DFT results

Se5Te4 (space group P1), (100)-plane biaxial strain: +1.5%
functional: PBEsol
volume: 28.0 Å³/atom

Au2Eu2In (space group P4/mbm)
functional: PBE+U
lattice constant a: 8.098 Å
lattice constant c: 4.227 Å

Al2CuRh (space group P4/mmm), same cell size and shape as NiCuAl2
functional: PBEsol
mean distance to the nearest neighbour: 2.512 Å
mean distance from the Rh site to its 8 nearest neighbours: 2.527 Å

InGa4As5 (space group Imm2), +1% biaxial strain in the (001) plane
functional: PBE
energy relative to the unstrained cell: 1.351 meV/atom
mean in-plane stress, positive in tension: 0.912 GPa

Ba2FeNbO6 (space group P4/mmm)
functional: r2SCAN
remark: not the ground state
net magnetic moment: 0.48 μB/atom

VNbO4 (space group Cmmm), -1.6% biaxial strain in the (001) plane
functional: PBEsol
volume: 10.6 Å³/atom

InN3Sc2 (space group Immm)
functional: PBEsol
lattice constant a: 3.220 Å
lattice constant b: 4.539 Å
lattice constant c: 9.579 Å
density: 5.853 g/cm³
mean distance to the nearest neighbour: 2.225 Å
shortest distance from N to its first shell of neighbours: 2.203 Å

Co2Fe3Ni7 (space group Pmm2), (001)-plane biaxial strain: +1.2%
functional: PBEsol
lattice constant a: 3.520 Å
lattice constant b: 3.533 Å
lattice constant c: 10.31 Å
density: 9.015 g/cm³
mean distance to the nearest neighbour: 2.450 Å
shortest distance from Fe to its first shell of neighbours: 2.436 Å

TeZn, uniaxial [001] strain of +1.6%
functional: LDA
calculated smallest direct gap: 0.787 eV
experiment: unstrained TeZn (sphalerite, F-43m): band gap 2.25 eV (at Γ)

CsAg2In2As3 (space group P-4m2)
functional: PBEsol
formation energy: -0.15 eV/atom

orthorhombic BaO3Ti, uniaxial [010] strain of +3%
functional: r2SCAN
volume: 13.5 Å³/atom
experiment: unstrained BaO3Ti (Amm2): volume 12.85 Å³/atom (diffraction)

As2Ga3P (space group Imm2), same cell size and shape as In3PAs2
functional: PBEsol
remark: doubtful
shear modulus (Hill average): 30.61 GPa
Young's modulus (Hill average): 61.07 GPa
Poisson's ratio (Hill average): -0.003
longitudinal speed of sound in a polycrystal: 3.928 km/s
transverse speed of sound in a polycrystal: 2.781 km/s
elastic Debye temperature: 298.2 K

TaMoS2Se2 (space group P3m1), -2.25% biaxial strain in the (0001) plane
functional: PBE+D3(BJ)
density of states within about 0.2 eV of the Fermi level: 0.441 states/eV per atom
energy relative to the unstrained cell: 15.53 meV/atom
mean in-plane stress, positive in tension: -5.768 GPa

Y2Mn2AlSb (space group Amm2)
functional: PBE
remark: doubtful: it includes the strain energy of another functional's geometry
formation energy: -0.31 eV/atom

γ-Si3N4 (space group Fd-3m)
functional: GLLB-SC
mean electron effective mass: 0.41 m_e
experiment: Si3N4 (amorphous): electron mass 0.5 m_e (film, approximate value)

Sn4AsF4Cl (space group Cm), +3% biaxial strain in the (010) plane
functional: vdW-DF2
energy relative to the unstrained cell: 4.804 meV/atom
mean in-plane stress, positive in tension: 0.969 GPa